DFT results

crystal & space group & case & theory & remark & result & measured \\
\hline
LiCaHGeO4 & P21 & - & PBE+D3(BJ) & doubtful: it includes the strain energy of another functional's geometry & E_form -2.11 eV atom⁻¹ & - \\
Mo2F5 & C2/c & using the Cr2F5 cell parameters & GGA-PBEsol & - & mean distance to the closest neighbouring atom 2.016 Å; mean radius of the first coordination shell around the molybdenum site 2.028 Å & - \\
Ge4S2SeTe & Cm & - & PET-OMat-S (machine-learned potential) & doubtful: it includes the strain energy of another functional's geometry & E_form -0.18 eV atom⁻¹ & - \\
Gd3CSb & Pm-3m & strained +4.5% in shear between [110] and [001] & GGA-PBE & - & magnetization M 4.29 Bohr magnetons per atom & - \\
NbPO5 & C2/c & - & HSE & - & computed Eg 4.31 eV & - \\
R-MnO2 & - & - & GGA-PBE & - & volume 10.2 Å³/atom & volume = 9.96 Å³/atom (diffraction) \\
In3GaNAs3 & Pmm2 & - & MACE-MPA-0 (machine-learned potential) & - & VRH shear modulus G 22.44 GPa; VRH Young's modulus 60.28 GPa; ν_VRH 0.343; Vickers hardness (empirical model) 3.388 GPa; polycrystalline longitudinal sound velocity 4.090 km s⁻¹; transverse elastic wave velocity in the polycrystal 1.998 km s⁻¹ & - \\
Ba3ZrTi2O9 & Cmm2 & (100) biaxial strain, ε∥ = +1.6%, ε⊥ = 0 & GGA-PBEsol & - & average electron effective mass 0.64 m0 & - \\
Ta2Nb2CN3 & P4/mmm & at 4 GPa & PET-OMat-S (machine-learned potential) & - & volume 10.9 Å³/atom & - \\
Ca3Ga & Fm-3m & - & LDA & - & E_form -0.16 eV atom⁻¹ & - \\
Al2PAs & R3m & - & GFN1-xTB (tight binding) & - & VRH shear modulus G 33.57 GPa; VRH Young's modulus 86.61 GPa; elastic constant C11 122.1 GPa; elastic constant C12 47.34 GPa; elastic constant C13 37.98 GPa; elastic constant C33 127.5 GPa & - \\
HfSnS2Se2 & Pm & - & LDA & doubtful: it includes the strain energy of another functional's geometry & E_form -0.90 eV atom⁻¹ & - \\
Sn3V2O8 & - & two-dimensional crystal & revPBE & - & average electron effective mass 1.41 m0 & - \\
SnSSe & C2/m & - & PBE+D3(BJ) & - & volume 24.1 Å³/atom & - \\
Ir2PtNiSi4 & Pm & +2.4% [100] uniaxial strain, lateral dimensions fixed & PET-OMat-S (machine-learned potential) & - & strain-induced change in total energy 8.357 meV/atom; uniaxial tensile stress (negative in compression) 7.664 GPa & - \\
Ti8C5 & R-3m & (0001)-plane biaxial strain: -1.2% & GGA-PBE & - & DOS within ~0.4 eV of EF 0.506 states/eV per atom; strain-induced change in total energy 5.651 meV/atom; half-trace of the in-plane stress tensor (compression negative) -5.163 GPa & - \\
Ga3P2As & Cc & - & GGA-PBEsol & - & mass per unit volume 4.584 g/cm3; mean distance to the closest neighbouring atom 2.367 Å; a 6.746 Å; lattice parameter b 11.69 Å; c-axis lattice parameter 6.745 Å; β (conventional cell) 109.4 ° & - \\
GeSi3O8 & C2 & (001)-plane biaxial strain: -1% & r²SCAN & - & average electron effective mass 0.58 m0 & - \\
hexagonal diamond Si & P63/mmc & - & GGA-PBEsol & - & elastic constant C33 210.5 GPa; elastic constant C44 46.87 GPa; ν_VRH 0.237; Vickers hardness (empirical model) 9.035 GPa; polycrystalline longitudinal sound velocity 8.636 km s⁻¹; transverse elastic wave velocity in the polycrystal 5.070 km s⁻¹ & Si (Fd-3m): microindentation hardness = 1150 kgf/mm², or 11.28 GPa, transverse speed of sound = 5.39 km/s (single crystal); Si (diamond cubic, Fd-3m): Poisson's ratio = 0.28 (300 K, (100) orientation); Si (diamond structure, Fd-3m): longitudinal speed of sound = 8.433 km/s \\
Li2MnN2 & P-3m1 & - & HSE & - & magnetization M 0.60 Bohr magnetons per atom & - \\
NaLiZnO2 & I4mm & at 7.5 GPa & PBE+D3(BJ) & - & computed lowest direct bandgap 2.227 eV & - \\
B2AlAs3 & Imm2 & - & vdW-DF & - & orientationally averaged effective hole mass (harmonic average) 0.240 m0; VRH shear modulus G 73.44 GPa; VRH Young's modulus 172.9 GPa; ν_VRH 0.177; Vickers hardness (empirical model) 11.09 GPa & - \\
Sr2HfMnO6 & P4/mmm & - & r²SCAN & not the ground state & magnetization M 0.31 Bohr magnetons per atom & - \\
MnCrB7C & Pm & - & MACE-MPA-0 (machine-learned potential) & - & VRH shear modulus G 190.7 GPa; VRH Young's modulus 466.6 GPa & - \\